crystal	symmetry	experiment	functional	average volume per atom [Å³/atom]
Ta<sub>2</sub>Co	I4/mcm	volume 15.49 Å³/atom (diffraction)	SevenNet-0 (machine-learned potential)	15.6